MgBe2AlN3 (R3m)
functional: HSE06
calculated smallest direct band-gap energy E$_{g}$,dir: 6.53 eV
D$_{calc}$: 3.38 g/cm^3
ΔE vs. competing phases: 81 meV per atom

chalcopyrite CdSiAs$_{2}$ (I$\bar{4}$2d, No. 122)
functional: HSE06
calculated smallest direct band-gap energy E$_{g}$,dir: 1.43 eV
calculated band-gap energy (incl. SOC): 1.38 eV
D$_{calc}$: 5.03 g/cm^3
ΔE vs. competing phases: -42 meV per atom
measured: band gap 1.6 eV, band gap 1.55 eV, density 5.12 g/cm³ (chalcopyrite, 298 K, X-ray)

Ga$_{2}$AlAs$_{3}$ (C2, No. 5), (223) surface plane
functional: r2SCAN
surface energy per unit area: 0.77 J/m²

LaYSb$_{2}$Se$_{6}$ (P2$_{1}$/c, No. 14)
functional: r2SCAN
average volume per atom: 27.9 Å3/atom

ZnAu$_{2}$SiTe$_{4}$ (I$\bar{4}$, No. 82)
functional: HSE06
total magnetic moment per atom: 0.00 μB/atom

trirutile-type Al$_{2}$TeO$_{6}$, (101) surface plane
functional: r2SCAN
ionization energy: 7.43 eV

BaAl$_{2}$(CN$_{2}$)$_{4}$ (P2$_{1}$2$_{1}$2, No. 18)
functional: r2SCAN
D$_{calc}$: 3.06 g/cm^3
ΔE vs. competing phases: 54 meV per atom
crystal binding energy relative to isolated atoms: 5.84 eV atom⁻¹

Li$_{2}$PbSiTe$_{4}$ (I$\bar{4}$2m, No. 121)
functional: r2SCAN+rVV10 with the gap of HSE06, with independent particles
imaginary part of the film's refractive index at 248 nm: 1.63
thin-film refractive index (n) at λ = 248 nm: 2.33

Zn$_{2}$SiO$_{4}$ (I$\bar{4}$2d, No. 122)
functional: r2SCAN
average volume per atom: 11.3 Å3/atom
measured: Zn2SiO4 (R-3): volume 12.42 Å³/atom (diffraction)

ScHfCo$_{4}$ (F$\bar{4}$3m, No. 216)
functional: r2SCAN, quasi-harmonic to first order
average linear CTE at 300 K (r2SCAN): 11.5 ppm/°C
mean linear CTE (300–1000 K, r2SCAN): 12.4 ppm/°C
average Grüneisen parameter at 300 K (r2SCAN): 1.88
constant-volume thermal pressure coefficient at 300 K from the r2SCAN functional: 5.41 MPa/K

LuHO (F-43m), temperature: 300, grain: 20, mass of: H, mass: 19.0
functional: Boltzmann equation in r2SCAN, with H's mass set to 19
off-diagonal share of the phonon thermal conductivity at 300 K from r2SCAN Boltzmann transport with one atomic species assigned a different mass: 1.00 %
four-phonon contribution to the total scattering rate of heat-carrying phonons at 300 K with one element's mass modified (BTE, r2SCAN): 5.0 %
mean free path Λ$_{50}$ at which the normalized cumulative κ$_{lat}$ reaches 0.5 (r²SCAN BTE, one element's mass modified, T = 300 K): 101.9 nm
BTE-calculated LTC along the a axis at 300 K using r2SCAN with one element assigned a different mass: 16.74 W/(m·K)
r2SCAN lattice thermal conductivity κ$_{lat}$ in the b direction at 300 K from the Boltzmann transport equation with one element's mass altered: 16.74 W/(m·K)
κ$_{ph}$ ∥ c (300 K, phonon BTE, DFT-r2SCAN, modified mass for one element): 16.74 W/(m·K)

Ni$_{4}$GaO$_{8}$ (I$\bar{4}$m2, No. 119), (110) surface plane
functional: r2SCAN
surface energy per unit area: 0.55 J/m²

Sc$_{7}$Ti$_{2}$TaN$_{10}$ (P2/m, No. 10), (301) surface plane
functional: r2SCAN
workfunction: 2.27 eV

calcite-type ScBO3 (R-3c), temperature: 300
functional: r2SCAN
lattice thermal conductivity along the most conductive direction at 300 K (BTE, r2SCAN): 18.30 W/(m·K)
average lattice thermal conductivity κ$_{L}$ at 300 K without isotope scattering (Boltzmann transport equation, r2SCAN): 18.10 W/(m·K)
four-phonon contribution to the total scattering rate of heat-carrying phonons at 300 K (BTE, r2SCAN): 4.9 %
phonon MFP at 50% of cumulative κ$_{L}$ at 300 K from the Boltzmann transport equation with r2SCAN: 32.7 nm
lattice contribution to the thermal conductivity along a at 300 K (Boltzmann transport, r2SCAN functional): 18.30 W/(m·K)
r2SCAN lattice thermal conductivity κ$_{L}$ in the b direction at 300 K from the phonon Boltzmann equation: 18.30 W/(m·K)
measured: thermal conductivity 23 W/(m K) (along c, 300 K, absolute steady-state longitudinal heat flow)

Rb$_{2}$CdZn$_{2}$Se$_{4}$ (Ibam, No. 72)
functional: HSE06
calculated bandgap energy: 2.77 eV

CuBe$_{2}$BS$_{4}$ (I$\bar{4}$2m, No. 121)
functional: DD-RSH-CAM with spin-orbit coupling
calculated bandgap energy: 3.92 eV